First-principles data

T2-MgAl$_{2}$C$_{2}$, -2.4% (11$\bar{2}$0) biaxial strain / GLLB-SC / calculated electronic band gap: 3.0 eV
Ta$_{3}$WC$_{2}$ (P$\bar{3}$m1), ordered P$\bar{3}$m1 structure with 25% unlike-atom pairs / PET-MAD-S 1.6 (machine-learned potential) / atomic volume: 13 Å^3/atom
10H-ZnS, uniaxial [11$\bar{2}$0] strain of -1.5% / GLLB-SC / average electron effective mass: 0.20 m₀; vs measured: unstrained ZnS (phase not stated): electron mass 0.27 m_e (300 K, zincblende and wurtzite not distinguished)
Ga8SeS7 (P3m1), at 2 GPa / PBE+D3(BJ) / atomic volume: 21 Å^3/atom
rock-salt LaS (Fm-3m) / LDA (remark: without LO-TO splitting) / ω$_{max}$(Γ): 273 1/cm
RuCo$_{3}$GeSi$_{3}$ (R3), ε = +1.6% along [11$\bar{2}$0], all other strain components zero / PET-OMat-S (machine-learned potential) / total energy per atom referenced to zero strain: 2.880 meV per atom / tension-positive uniaxial stress: 4.742 GPa
RuCoAl2 (P4/mmm) / MACE-MPA-0 (machine-learned potential) / formation energy: -0.6 eV/atom
θ-Al$_{2}$O$_{3}$ (C2/m) / MACE-MPA-0 (machine-learned potential) / formation energy: -3.2 eV/atom; vs measured: Al2O3 (α, R-3c): formation enthalpy -1675.7 kJ/mol
matlockite-type SrFBr (P4/nmm) / GW (G₀W₀@PBE) / calculated minimum direct band gap: 7.415 eV
zinc-blende AlAs (F-43m), +2% biaxial strain in the (111) plane / GW (G₀W₀@PBE) / calculated electronic band gap: 1.9 eV; vs measured: unstrained AlAs (F-43m): band gap 2.17 eV (298 K)
Mn$_{2}$CoNiP$_{2}$ (Pmn2$_{1}$) / LDA / density of states within about 0.4 eV of the Fermi energy: 0.683 states/eV per atom / spin polarization around the Fermi energy: -38.49 % / largest atomic spin magnetic moment: 2.224 μ_B
RuRh (C2) / GGA-PBEsol / calculated electronic band gap: 0.0 eV
ZnSe (P6$_{3}$/mmc) / LDA (VWN) (remark: doubtful: it includes the strain energy of another functional's geometry) / energy relative to zinc blende: 279.5 meV per atom
NbP (P-6m2) / HSE / calculated electronic band gap: 0.0 eV; vs measured: NbP (I41md): band gap 0 eV (a metal, no gap)
PbVS$_{3}$ (P6$_{3}$/mmc) / PW91 (remark: doubtful: it includes the strain energy of another functional's geometry) / formation energy: -0.6 eV/atom
TaV$_{2}$ Laves phase (Fd$\bar{3}$m), uniaxial [001] strain of +2% / r²SCAN+D3(BJ)+SOC / atomic volume: 15 Å^3/atom; vs measured: unstrained TaV2 (Fd-3m): volume 15.29 Å³/atom (diffraction)
ordered Ta$_{0.5}$Nb$_{0.5}$ (Cmmm), lattice fixed to that of TaMo / PET-OMat-S (machine-learned potential) (remark: without LO-TO splitting) / ω$_{max}$(Γ): 196 1/cm
NbSiC$_{2}$ (P$\bar{4}$m2) / PET-OMat-S (machine-learned potential) / shear modulus (VRH average): 43.39 GPa / isotropic Young's modulus in the Voigt–Reuss–Hill (VRH) scheme: 120.7 GPa / c$_{11}$: 295.5 GPa / c$_{12}$: 90.72 GPa / c$_{13}$: 148.8 GPa / c$_{33}$: 301.2 GPa
wurtzite InAs (P63mc) / LDA (remark: doubtful) / shear modulus (VRH average): 25.48 GPa / isotropic Young's modulus in the Voigt–Reuss–Hill (VRH) scheme: 66.99 GPa / c$_{11}$: 96.01 GPa / c$_{12}$: 49.22 GPa / c$_{13}$: 33.45 GPa / c$_{33}$: 117.4 GPa; vs measured: InAs (F-43m): shear modulus 28 GPa, Young's modulus 76 GPa (polycrystal)
HfS$_{2}$, freestanding sheet, uniaxially strained by +4% along a shortest lattice vector, transverse dimensions unchanged / GGA-PBEsol / average nearest-neighbour interatomic distance: 2.523 Å / geometric thickness (center to center of the outermost atoms): 2.822 Å / shortest center-to-vertex distance in the Hf coordination polyhedron: 2.523 Å / longest center-to-vertex distance in the Hf coordination polyhedron: 2.552 Å
ordered PbTe$_{0.5}$S$_{0.5}$ (Cm) / B3LYP / calculated electronic band gap: 1.7 eV
Hf2W2C3 (R-3m), +1.5% uniaxial strain along [0001], other dimensions held / GGA-PBE / density of states within about 0.2 eV of the Fermi energy: 0.487 states/eV per atom / total energy per atom referenced to zero strain: 3.196 meV per atom / tension-positive uniaxial stress: 5.212 GPa
ordered W$_{0.75}$Mo$_{0.25}$Te$_{2}$ (Pmm2) / rev-vdW-DF2 (remark: doubtful) / directionally averaged hole effective mass (harmonic mean): 0.523 m₀
wurtzite ZnO (P6$_{3}$mc) / rev-vdW-DF2 / atomic volume: 12 Å^3/atom; vs measured: volume 11.90 Å³/atom (293 K, diffraction)